First-principles data

crystal & symmetry & system & theory & remark & result & measured \\
\hline
SrFe$_2$O$_6$ & P$\bar{3}$1m & - & GGA-PBEsol & not the ground state & lattice parameter a 4.880 Å; cell parameter along the c axis 5.393 Å; theoretical density 4.409 g/cc; average distance from each atom to its closest neighbor 1.918 Å & - \\
Ta$_7$Co & Pm$\bar{3}$ & - & MACE-MPA-0 (machine-learned potential) & - & average volume per atom 17 Å^3/atom & - \\
Zr$_2$MoGe$_6$ & C222 & - & PET-OMat-S (machine-learned potential) & - & E$_f$ -0.4 eV per atom & - \\
Mo$_2$NiAs & P2$_1$/m & - & GGA-PBEsol & - & calculated energy band gap 0.0 eV & - \\
ZrTaBSn & P3m1 & using the ZrTaCSn cell parameters & GGA-PBEsol & - & density of states within about 0.4 eV of the Fermi energy 0.373 states/eV per atom & - \\
C$_{10}$H$_{14}$O$_4$Pt & P$\bar{1}$ & (001) biaxial strain, ε = -1% & r2SCAN+rVV10 & - & calculated energy band gap 2.5 eV & - \\
TiFeCo$_4$ & F$\bar{4}$3m & - & PBEsol+DMFT & - & largest lasting magnetic moment of any d shell in the paramagnetic regime 2.491 μ_B; largest instantaneous d-shell magnetic moment 2.728 μ_B & - \\
SrI2 & R-3m & - & rev-vdW-DF2 & - & Hill-averaged shear modulus G$_H$ 5.85 GPa; VRH Young's modulus 15.07 GPa; elastic constant C$_{11}$ 23.43 GPa; elastic constant C$_{12}$ 8.04 GPa; elastic constant C$_{13}$ 7.67 GPa & - \\
AlPd3 & Pm-3m & - & HSE & doubtful: it includes the strain energy of another functional's geometry & E$_f$ -0.7 eV per atom & - \\
GeTeF$_6$ & R$\bar{3}$ & - & GGA-PBEsol & - & lattice parameter a 6.061 Å; cell parameter along the c axis 14.85 Å; theoretical density 3.315 g/cc; average distance from each atom to its closest neighbor 2.099 Å; shortest F nearest-neighbour distance 2.085 Å; longest F–X distance (X = first-shell neighbor) 2.201 Å & - \\
Zn$_3$S$_2$Se & P6$_3$mc & 4 GPa & evGW0@r2SCAN & - & calculated energy band gap 3.4 eV & - \\
cobalt phosphosulfide & Pmn2$_1$ & - & HSE & - & theoretical density 5.085 g/cc; average distance from each atom to its closest neighbor 2.169 Å; lattice parameter a 3.363 Å; lattice parameter b 4.412 Å; cell parameter along the c axis 5.369 Å; shortest interatomic distance involving Co 2.220 Å & CoPS (pyrite-type derivative, tetragonal): density = 5.08 g/cm³ (298 K, X-ray density) \\
sphalerite (zinc sulfide) & - & - & Stillinger-Weber (force field) & - & average volume per atom 20 Å^3/atom & volume = 19.78 Å³/atom (diffraction) \\
InAlSbAs & Pmm2 & on the lattice of InGaSbAs & HSE & - & calculated energy band gap 1.0 eV & - \\
Ti$_3$VRu$_2$Si$_4$ & Amm2 & +3% strain along [010], no Poisson relaxation & PBEsol+DMFT & - & largest lasting magnetic moment of any d shell in the paramagnetic regime 0.900 μ_B; largest instantaneous d-shell magnetic moment 2.076 μ_B; quasiparticle mass renormalisation 1.556 & - \\
CsTl2NbS4 & I-42m & - & HSE & - & E$_f$ -0.9 eV per atom & - \\
Ba$_2$OsN$_2$ & I4/mmm & - & PET-OMat-S (machine-learned potential) & - & Hill-averaged shear modulus G$_H$ 23.05 GPa; VRH Young's modulus 61.13 GPa; elastic constant C$_{11}$ 87.68 GPa; elastic constant C$_{12}$ 45.45 GPa; elastic constant C$_{13}$ 36.39 GPa; elastic constant C$_{33}$ 116.9 GPa & - \\
C$_{14}$H$_{14}$I$_6$Sn & Cc & 3 GPa & SG4 & doubtful: the gap is so narrow that the bands may be inverted & hole conductivity effective mass (directional harmonic mean) 0.702 m_e & - \\
Mg$_2$InSbO$_6$ & R3 & +1% axial strain in the [0001] direction & PET-OMAD-S (machine-learned potential) & - & strain energy 0.658 meV/atom; uniaxial stress (+ tensile, − compressive) 1.869 GPa & - \\
LaCrH6 & R-3m & - & r2SCANh & - & maximum site-projected spin moment 2.218 μ_B & - \\
wurtzite magnesium telluride & - & -1.5% axial strain in the [11$\bar{2}$0] direction & HSE & - & electron effective mass 0.18 m_e & - \\
Sr2CdBi2 & Cmc21 & - & SevenNet-0 (machine-learned potential) & - & average volume per atom 36 Å^3/atom & - \\
Ti$_3$Nb$_2$Ru$_3$ & Cmmm & - & r²SCAN & - & average volume per atom 15 Å^3/atom & - \\
Hf$_5$Te$_4$ & I4/m & - & GGA-PBEsol & - & density of states within about 0.2 eV of the Fermi energy 0.529 states/eV per atom & - \\
SrRh$_6$Sn$_3$As & P$\bar{6}$m2 & - & PET-OMAD-S (machine-learned potential) & - & compression modulus 152 GPa & - \\
RbHg$_2$InTe$_4$ & I222 & - & GGA-PBEsol & - & E$_f$ -0.4 eV per atom & - \\
tantalum diarsenide & C2/m & +0.75% [010]/[001] shear strain & r²SCAN & - & reflectance at 589 nm 47.11 %; index of refraction n for 589 nm light 4.682; k (589 nm) 1.768; index of refraction n for 193 nm light 1.794; k (193 nm) 2.834 & - \\
NbMnAs & P$\bar{6}$2m & - & SevenNet-0 (machine-learned potential) & not the ground state & Hill-averaged shear modulus G$_H$ 31.78 GPa; VRH Young's modulus 90.31 GPa; elastic constant C$_{11}$ 227.4 GPa; elastic constant C$_{12}$ 171.9 GPa; elastic constant C$_{13}$ 174.9 GPa; elastic constant C$_{33}$ 216.3 GPa & - \\
HfTi2Cr2N5 & R-3m & - & HSE & not the ground state & E$_f$ -1.3 eV per atom & - \\
indium monoselenide & P6$_3$/mmc & starting from the wurtzite structure & HSE06+D3(BJ) & - & calculated energy band gap 0.0 eV & InSe (γ (InSe-I)): band gap = 1.27 eV (298 K) \\
PbBiAsS5 & P-1 & - & HSE & - & calculated energy band gap 2.4 eV & - \\
Ni$_2$CoCuIn$_8$ & P422 & - & vdW-DF2 & - & average volume per atom 22 Å^3/atom & - \\